We ran LDA on a sheet of SnSSe in C2/m (1 layer) and found that its computed direct gap E$_{g}$,dir is 0.888 eV.
When a (010)-oriented Pt$_{2}$GeCO$_{2}$ surface in Pc (10.8 Å film) is calculated with HSE06@PBE, the computed direct gap E$_{g}$,dir is 1.116 eV.
We ran r²SCAN on AgO in P21/c and found that its computed direct gap E$_{g}$,dir is 0.426 eV.
We ran PBE0@PBE on an isolated sheet of alpha-GeSe in Pnma (2 layers) and found that its computed direct gap E$_{g}$,dir is 2.128 eV. In the lab, GeSe (Pnma) shows a smallest direct gap of 1.52 eV (nanostructure, 4 layers, diffuse reflectance).
When Sn$_{2}$Ge$_{2}$SSe$_{3}$ in Pm is calculated with HSE06@PBE, the computed direct gap E$_{g}$,dir is 1.313 eV.
We ran HSE06 on the (11-20) surface of B2NP in R3m (5.8 Å film) and found that its computed direct gap E$_{g}$,dir is 2.047 eV.
We ran HSE06@PBE on a (100)-oriented Ga$_{2}$AlSbAs$_{2}$ surface in I$\bar{4}$m2 (8.2 Å film) and found that its computed direct gap E$_{g}$,dir is 1.470 eV.
We ran PBE on lonsdaleite (C) and found that its computed direct gap E$_{g}$,dir is 4.972 eV. In experiments on C (diamond, Fd-3m), the smallest direct gap is 7.02 eV (single crystal, 295 K, type IIb, optical).
When a (100)-oriented surface of stishovite (SiO$_{2}$) (4.2 Å film) is calculated with HSE06@PBE, the computed direct gap E$_{g}$,dir is 6.518 eV. As measured, bulk SiO2 (P42/mnm) has an optical gap of 8.75 eV (single crystal, 290 K, optical absorption threshold).
We ran HSE06@PBE on a (010)-oriented surface of sinoite (Si$_{2}$N$_{2}$O) (11.1 Å film) and found that its computed direct gap E$_{g}$,dir is 4.661 eV.
When a (001)-oriented Ruddlesden-Popper Ba$_{2}$SnO$_{4}$ surface in I4/mmm (19.8 Å film) is calculated with HSE06@PBE, the computed direct gap E$_{g}$,dir is 4.185 eV.
When a (100)-oriented polar orthorhombic HfO$_{2}$ surface in Pca2$_{1}$ (5.3 Å film) is calculated with HSE03 (remark: doubtful: the cells may differ in a second way, such as a distortion that only some of them made, so their differences needn't come from the stated change), the computed direct gap E$_{g}$,dir is 5.290 eV. Experimentally, bulk HfO2 (monoclinic, P21/c) has a smallest direct gap of 5.61 eV (powder, 300 K, diffuse reflectance).
When YAl$_{3}$N$_{4}$ in P3m1 is calculated with SCAN, the computed direct gap E$_{g}$,dir is 3.024 eV.
When ZnTe in P63mc is calculated with HSE06@PBE (remark: doubtful: the k-mesh, or the interpolation on it, may be too coarse), the computed direct gap E$_{g}$,dir is 2.235 eV. In the lab, ZnTe (F-43m) shows a band gap of 2.26 eV (bulk).
When an isolated sheet of MoSeTe in R3m (2 layers) is calculated with optB88-vdW, the computed direct gap E$_{g}$,dir is 0.757 eV.
We ran PBE on a (001)-oriented tetragonal scheelite KO$_{4}$I surface (13.0 Å film) and found that its computed direct gap E$_{g}$,dir is 2.423 eV.
When a (100)-oriented LaSbO$_{4}$ surface in Pbcn (8.1 Å film) is calculated with PBE0@PBE, the computed direct gap E$_{g}$,dir is 4.961 eV.
We ran PBE on a (110)-oriented α-CuInSe$_{2}$ surface (8.2 Å film) and found that its computed direct gap E$_{g}$,dir is 0.721 eV. As measured, bulk CuInSe2 (I-42d) has a band gap of 1.04 eV (298 K).
When a (100)-oriented monoclinic GaAlO$_{3}$ surface in C2/m (11.5 Å film) is calculated with SCAN, the computed direct gap E$_{g}$,dir is 3.929 eV. Experiment gives GaAlO3 (alloy, R-3c) a band gap of 6.45 eV (film, XPS energy-loss onset).
When the (100) surface of In2SeS in Pmn21 (4.1 Å film) is calculated with PBE0@PBE, the computed direct gap E$_{g}$,dir is 2.573 eV.
When a (110)-oriented HfSnS$_{4}$ surface in Imma (10.2 Å film) is calculated with HSE06@PBE, the computed direct gap E$_{g}$,dir is 1.982 eV.
When the (110) surface of Sn2S3Se in Imm2 (10.5 Å film) is calculated with HSE06@PBE, the computed direct gap E$_{g}$,dir is 1.493 eV.
When a (100)-oriented Zn$_{6}$TeS$_{2}$Se$_{3}$ surface in C2 (6.0 Å film) is calculated with PBEsol, the computed direct gap E$_{g}$,dir is 1.652 eV.
We ran PBE on a (100)-oriented MgTiO$_{3}$ surface in C2/m (19.0 Å film) and found that its computed direct gap E$_{g}$,dir is 3.529 eV. When bulk MgTiO3 (geikielite, R-3) is measured, the band gap is 3.7 eV.